SmMnSi (P4/nmm): calculated and measured properties

Lattice constant a: calculated: GGA-PBEsol 3.913 Å | measured: 4.045 Å (powder diffraction); 4.047 Å (powder X-ray diffraction); 4.044 Å (polycrystal, powder X-ray diffraction)
Lattice constant c: calculated: GGA-PBEsol 7.193 Å | measured: 7.159 Å (polycrystal, powder X-ray diffraction); 7.201 Å (powder diffraction)